- ZrFeAs (P-62m), compare: mixture: PBEsol against the same mixture energy above the competing phase assemblage at the GGA-PBEsol level -1 meV atom⁻¹
- La2OsRhGe2 (P-4m2): r2SCAN meta-GGA net magnetic moment μ 0.00 μB/atom
- magnesium-doped CuAlO2 containing 50 mol% CuGaO2, with a dopant concentration of 10^20.5 cm⁻³, after growth in 10^−2 bar of hydrogen at 950 °C, copper share 1 and anion share 0.6 followed by annealing at 600 °C: r2SCAN (remark: hydrogen from H2 or its compound with the anion, whichever gives it the lower chemical potential) log₁₀ of the free-hole density nh in cm⁻³ 19.48, dopant supersaturation -0.652 eV
- PdTl (Pm-3m), (110) surface: PET-MAD, on a structure that it relaxed and DFT didn't adsorption energy of atomic hydrogen with the structure optimized and evaluated by a machine-learning potential -0.12 eV
- Si: the Si(001) surface with 1 Ge, 4 O and 1 H added, and 1 Si removed, structure 9eb807: PBEsol ΔE vs. initial structure -4.69 eV
- α-Hg3S2Cl2: r2SCAN+rVV10 mean atomic volume 25.5 A^3/atom; vs experiment: volume 25.52 Å³/atom (diffraction)
- GaN: GaN with 1 C, 1 Mg and 1 H added, and 1 Ga and 2 N removed, structure ab5ad5: PBEsol ΔE vs. initial structure -1.62 eV
- H|Si1Ge1|Cl with 20×10¹² electrons per cm²: LDA (charged gate) Stark-induced change in the band gap -38 meV, capacitance equivalent thickness 1.61 nm
- indium oxyhydroxide (Pmn21): r2SCAN meta-GGA static dielectric constant 10.3
- LiPbCl3 (R3c): r2SCAN+rVV10 heat of formation -1.69 eV/atom
- Al2O3: α-Al2O3 with 2 C, 1 O and 1 Si added, and 3 Al removed, in charge state +1, structure 3580c2: PBEsol ΔE vs. initial structure -8.27 eV
- LaHfTa5Mo3 (P4/nmm): r2SCAN meta-GGA calculated density 12.99 g/cm³, DOS(EF) 0.92 per eV per atom
- Rb5Tl2Pb2F11 (I4/mmm): r2SCAN meta-GGA net magnetic moment μ 0.00 μB/atom
- Pb2CdO3 (P-3), (0001) surface: r2SCAN+rVV10 E_vac − E_VBM 4.50 eV
- Li4Ba3As4 (Immm): r2SCAN+rVV10 net magnetic moment μ 0.00 μB/atom
- SmMg2Si2 (P4/mmm), (110) surface: r2SCAN meta-GGA surface energy γ 1.07 J/m^2
- BaAgSb (P63/mmc): r2SCAN meta-GGA heat of formation -0.93 eV/atom
- 10^18.3 cm⁻³ P-doped ZnTe from growth at 625 °C and anion share 0.8: r2SCAN (remark: in holes, at the solubility limit) log₁₀ of the upper limit on doping in cm⁻³ 19.08
- KCu2O4 (Cmmm): r2SCAN meta-GGA mean atomic volume 15.3 A^3/atom
- LaCoSn2 (Cmcm): r2SCAN+rVV10 heat of formation -0.53 eV/atom
- Ca in Al9Ga27N36: HSE06 momentum matrix elements and transition energies radiative capture coefficient Cn 0.311 10⁻¹³ cm³/s
- PtZnSi (P4/nmm): r2SCAN meta-GGA heat of formation -0.49 eV/atom
- NiTi2Te4 (C2/m), (001) surface, alternative termination: r2SCAN+rVV10 surface energy γ 0.45 J/m^2
- CaAl2Si2 (P-3m1), face: (0 0 1): r2SCAN meta-GGA surface energy of the most stable (001) termination 0.90 J/m^2, electron work function ϕ of the (001) facet in its energetically favoured termination 4.36 eV